Simulation summary

Q: What does hybrid DFT (HSE06) give for Ag2HgSiSeS3 (Cm)?
A: The calculated smallest valence-to-conduction band separation at the same k-point is 1.52 eV and the calculated energy gap including spin-orbit interaction is 1.33 eV.

Task: estimate the DFT (r2SCAN) result for a (100)-oriented surface of Hf2O9Ta2 (Ima2).
Answer: E_surf 1.4 J m-2

Task: estimate the DFT (r2SCAN) result for HfO2Sc (P-3m1).
Answer: modulus of rigidity (G) 76 GPa and elastic modulus 199 GPa

Task: estimate the DFT (r2SCAN) result for As2H7Si2 (P21/c).
Answer: heat of formation 0.0 eV per atom

Q: What does r2SCAN+rVV10 give for CaY6ZrON7 (P4/mmm)?
A: The mass per unit volume is 5.74 g/cm³, the energy above the convex hull of competing phases is 31 meV/atom, the cohesive energy Ec is 6.59 eV per atom and the density of states at the Fermi energy is 0.10 per eV per atom.

Task: estimate the DFT (r2SCAN) result for Ba2NbO6Zr (R-3).
Answer: volume per atom 15 Å^3/atom

Q: What does DFT (r2SCAN) give for the (101) surface of LaNiRu (Imma)?
A: The vacuum work function is 2.6 eV.

Q: What does DFT (r2SCAN) give for TiSi2-type Ge2Ti?
A: The mean energy for a set of vacant lattice sites is 1.66 eV.

Q: What does DFT (r2SCAN) give for the (010) surface of Ta4O9 (C2/c)?
A: The E_surf is 1.3 J m-2.

Experimentally, O2Sr (I4/mmm) has a formation enthalpy of -633.6 kJ/mol (298 K, Kubaschewski thermochemical tables).
Task: estimate the r2SCAN0 result for O2Sr (C2/c).
Answer: heat of formation -2.1 eV per atom

When MgSe (zinc blende, F-43m) is measured, the band gap is 4.05 eV (300 K).
Q: What does DFT-LDA give for rocksalt MgSe?
A: The calculated smallest valence-to-conduction band separation at the same k-point is 2.59 eV.

Task: estimate the r2SCAN+rVV10 result for Li2Mg3BeIn2Te8 (C2).
Answer: mass per unit volume 4.45 g/cm³, energy above the convex hull of competing phases 19 meV/atom and cohesive energy Ec 3.17 eV per atom

Task: estimate the hybrid DFT (HSE06) result for Cd2HgSe3 (Cc).
Answer: calculated smallest valence-to-conduction band separation at the same k-point 0.93 eV and calculated energy gap including spin-orbit interaction 0.81 eV

Q: What does DFT (r2SCAN) give for CrGaMn2S4 (P21/m)?
A: The heat of formation is -0.9 eV per atom.

Task: estimate the r2SCAN+U+rVV10 result for CuO4Tc (P63mc).
Answer: magnetic moment 0.0 μ_B/atom

Task: estimate the hybrid DFT (HSE06) result for Bi12Ga11O48Zn (Cmmm) (remark: the magnetic order is undecided).
Answer: magnetic moment 0.0 μ_B/atom

Task: estimate the DFT (r2SCAN) result for a (001)-oriented surface of Ca2NiSi3 (C2221) (nonmagnetic calculation).
Answer: E_surf 1.1 J m-2

Task: estimate the r2SCAN+D4 result for SbSe4Te (P2/m).
Answer: modulus of rigidity (G) 14 GPa and elastic modulus 37 GPa

Q: What does HSEsol give for Ag7Bi8Br48Cs16In (R-3)?
A: The calculated energy gap including spin-orbit interaction is 1.12 eV, the mass per unit volume is 4.97 g/cm³ and the energy above the convex hull of competing phases is 11 meV/atom.

Task: estimate the r2SCAN+U result for Cu16O32TcY7 (C2).
Answer: modulus of rigidity (G) 73 GPa and elastic modulus 192 GPa

Task: estimate the DFT (r2SCAN) result for Ce2Gd4NiO12 (P-1).
Answer: calculated Eg 1.7 eV

Q: What does DFT (r2SCAN) give for ordered Sn1.25Ge0.75O3 (R-3)?
A: The magnetic moment is 0.0 μ_B/atom.

Q: What does hybrid DFT (HSE06) give for Li3MgBeAl7Sb4Te8 (P1)?
A: The calculated Eg is 1.9 eV.

Task: estimate the DFT (r2SCAN) result for the (110) surface of Sc7TiV7O28(CO4) (Fmm2).
Answer: E_surf 0.8 J m-2

Task: estimate the hybrid DFT (HSE06) result for Ca2Ga3LaO14Si2Zr (C2).
Answer: calculated Eg 5.9 eV

Q: What does r2SCAN+rVV10 give for InSbTe4 (P2/m)?
A: The heat of formation is -0.1 eV per atom.

Task: estimate the r2SCAN+rVV10 result for the (100) surface of AlBO3 (C2/c).
Answer: semilocal IP 6.89 eV and electron affinity at the semilocal level -0.61 eV

Q: What does r2SCAN+rVV10 give for a (10-1)-oriented surface of Ag11AlAs3GdSe16 (Pm)?
A: The E_surf is 0.3 J m-2.

Q: What does DFT (r2SCAN) give for NaS3Th2 (C2/m)?
A: The heat of formation is -1.9 eV per atom.

Measurements on C (Fd-3m) find a Young's modulus of 1140 GPa (single crystal, GHz ultrasonic interferometry). Measurements on C (diamond, Fd-3m) find a shear modulus of 532.6 GPa (single crystal, GHz-ultrasonic interferometry).
Q: What does r2SCAN+rVV10 give for rhombohedral C60 polymer (C) (R-3m)?
A: The modulus of rigidity (G) is 41 GPa and the elastic modulus is 98 GPa.

Task: estimate the r2SCAN+U result for a (11-20)-oriented surface of Fe2O4Si (R-3) (on: cation).
Answer: NH3 adsorption energy at a metal or metalloid cation site -1.36 eV

Q: What does DFT (r2SCAN) give for Nb3VWReB4 (Pm)?
A: The bulk elastic modulus is 294 GPa.